Simulation summary

W2TeO9 (Cmmm) (+4.5% [001]/[010] shear strain) was studied in PET-OMAD-S (machine-learned potential), where its energy relative to the unstrained cell equals 5.195 meV/atom and its shear stress equals 2.394 GPa. HfGeTi2O8 (Pmm2) (ε_biax = -3% in the (001) plane, all other strains zero) was studied in hybrid DFT (HSE06), where its calculated band gap equals 4.30 eV. NbAgO2S (Ima2) was studied in DFT (PBEsol), where its volume equals 15.0 Å³/atom. Bi8Te9 (R-3m) (+2.25% uniaxial strain along [11-20], other dimensions held) was studied in PBE+D3(BJ), where its energy relative to the unstrained cell equals 3.832 meV/atom and its uniaxial stress, positive in tension equals 1.581 GPa. HfGeO4 (P-421m) was studied in SevenNet-l3i5 (machine-learned potential), where its energy of formation equals -2.50 eV/atom. Cu5Ni (C2/m) (under biaxial strain of -0.75% in the (001) plane) was studied in DFT (PBEsol), where its volume equals 11.0 Å³/atom. α-Li2O was studied in DFT (PBE), where its calculated band gap equals 5.03 eV. As measured, Li2O (Fm-3m) has a band gap of 8.0 eV. Sb (P4/mmm) was studied in SCAN, where its density of states within about 0.4 eV of the Fermi level equals 0.507 states/eV per atom. Within DFT (PBEsol), PdHfSiP (P4/nmm) is found to have a volume of 15.5 Å³/atom. alpha-Sn was studied in DFT (PBEsol), where its density of states within about 0.2 eV of the Fermi level equals 0.068 states/eV per atom, its shear modulus (Hill average) equals 22.16 GPa, its Young's modulus (Hill average) equals 56.54 GPa, its elastic constant C11 equals 62.48 GPa, its elastic constant C12 equals 31.72 GPa and its elastic constant C44 equals 28.31 GPa. Experiment gives it a C11 of 69 GPa (inelastic neutron scattering), a C12 of 29.3 GPa (inelastic neutron scattering) and a C44 of 36.2 GPa (inelastic neutron scattering). Experiment gives Sn (I41/amd) a shear modulus of 18.4 GPa (cast) and a Young's modulus of 44.3 GPa (298 K). Within DFT (PBEsol), Ca2NI (R-3m) (uniaxial strain ε = -1% along [11-20]) is found to have an energy relative to the unstrained cell of 0.750 meV/atom and a uniaxial stress, positive in tension of -1.079 GPa. Al8NiTiPt2Co4 (Imm2) (ε_biax = +3% in the (001) plane, all other strains zero) was studied in DFT (PBE), where its calculated band gap equals 0.00 eV. Within DFT (r2SCAN), Ba5MoV4O15 (Cmmm) is found to have a largest spin moment on one atom of 1.460 μB. Co6LiB4 (P-6m2) was studied in DFT (PBEsol), where its density of states within about 0.4 eV of the Fermi level equals 0.809 states/eV per atom and its largest spin moment on one atom equals 0.003 μB. Within MEAM (force field), Co3Mn (P63/mmc) is found to have a volume of 11.2 Å³/atom. WReS4 (P-6m2) (with the lattice vectors of TaWS4) was studied in PBE+D3(BJ), where its density of states within about 0.2 eV of the Fermi level equals 0.484 states/eV per atom, its spin polarisation near the Fermi level equals 17.36 % and its largest spin moment on one atom equals 0.400 μB. Within DFT (PBEsol), TaBa2ScO6 (Pmm2) is found to have a density of 7.167 g/cm³, a mean distance to the nearest neighbour of 2.155 Å, a lattice constant a of 4.084 Å, a lattice constant b of 8.274 Å, a lattice constant c of 4.090 Å and a mean distance from the Ba site to its 6 nearest neighbours of 2.816 Å. A sheet of SnS2 (+0.75% biaxial strain in its plane) was studied in PW91 (remark: without LO-TO splitting), where its top optical phonon equals 342 cm-1. Within DFT (PBE), FePtGa2 (P4/mmm) is found to have a volume of 13.7 Å³/atom. PbCdCl4 (P4/mmm) was studied in optB88-vdW, where its volume equals 25.9 Å³/atom. MnNbZr (Imma) was studied in SCAN (remark: doubtful: it includes the strain energy of another functional's geometry), where its energy of formation equals -0.05 eV/atom. PbCaTe2 (P4/mmm) (under biaxial strain of +0.8% in the (001) plane) was studied in optB88-vdW (remark: doubtful), where its hole mass (harmonic mean over directions) equals 0.189 m_e. Within DFT (PBEsol), ZrS2 (Pca21) (uniaxial strain ε = -0.75% along [100]) (remark: doubtful) is found to have a static permittivity of 25.1. In the lab, unstrained ZrS2 (P-3m1) shows a static permittivity of 34.5 (in the basal plane, infrared reflectivity). PdPtFeMn (P4mm) was studied in MACE-MPA-0 (machine-learned potential) (remark: not the ground state), where its energy of formation equals -0.19 eV/atom.